First-principles data

1. ordered CdBe2Se1.5Te1.5 [No. 156], +2.4% biaxial strain in the (0001) plane: PET-OMAD-S (machine-learned potential) average volume per atom 23.8 Å³ per atom
2. Mo3Au5 [No. 65]: PET-OMat-S (machine-learned potential) average volume per atom 17.1 Å³ per atom
3. LaYScGaC [Pmmm], -0.8% biaxial strain in the (001) plane: PET-OMat-S (machine-learned potential) average volume per atom 22.7 Å³ per atom
4. Tl2GeTe [No. 122]: r2SCAN+D3(BJ) average volume per atom 34.6 Å³ per atom
5. InCu2Sb [No. 123]: r²SCAN average volume per atom 19.6 Å³ per atom
6. BaRhO6I [No. 149], at 15 GPa: CHGNet 0.3.0 (machine-learned potential) (remark: doubtful: it relaxed to a cell whose proportions differ from the given one's by over 8%) average volume per atom 13.7 Å³ per atom
7. ScZn3AlO6 [No. 160], -1.5% biaxial strain in the (11-20) plane: rigid-ion Morse (force field) average volume per atom 10.9 Å³ per atom
8. AuCd-type MoPt, +1.5% biaxial strain in the (001) plane: r²SCAN average volume per atom 15.4 Å³ per atom
9. NaPbMnH6 [No. 216]: r²SCAN average volume per atom 10.7 Å³ per atom
10. SrSiVBiO8 [No. 143]: PET-OMat-S (machine-learned potential) average volume per atom 14.1 Å³ per atom
11. Mo3S4Se2 [No. 8]: GFN1-xTB (tight binding) (remark: doubtful: it relaxed to a cell whose proportions differ from the given one's by over 8%) average volume per atom 18.4 Å³ per atom
12. In3AlN3Sb [P3m1]: r2SCAN+rVV10 average volume per atom 18.0 Å³ per atom
13. ordered Cs0.75Rb0.25I [No. 229]: LDA average volume per atom 41.8 Å³ per atom
14. RuCoNiSi6 [No. 44]: PBEsol average volume per atom 13.4 Å³ per atom
15. AgCuAl2S4 [No. 121], +1.5% biaxial strain in the (001) plane: HSE06 average volume per atom 20.1 Å³ per atom
16. Y2TaN3O [Immm]: PBEsol average volume per atom 13.4 Å³ per atom
17. TaV3Cu2 [No. 12]: r²SCAN average volume per atom 13.6 Å³ per atom
18. Zr2Ir2InAl [P-6m2]: PBEsol average volume per atom 17.2 Å³ per atom
19. Ti3Co2Cu [No. 164]: r²SCAN average volume per atom 13.7 Å³ per atom
20. CuRuNb2 [No. 123]: PET-OMat-S (machine-learned potential) average volume per atom 15.7 Å³ per atom
21. Mn2Ga5 [No. 127]: PET-OMat-S (machine-learned potential) average volume per atom 14.9 Å³ per atom [experiment: volume 15.19 Å³/atom (293 K, diffraction)]
22. ordered Hf0.5Ti0.5MoO5 [No. 2], +2.4% uniaxial strain along [001]: PBEsol average volume per atom 15.9 Å³ per atom
23. In5NSb4 [No. 160]: LDA average volume per atom 30.1 Å³ per atom
24. TaMnAu6 [No. 12]: HSE06 average volume per atom 17.2 Å³ per atom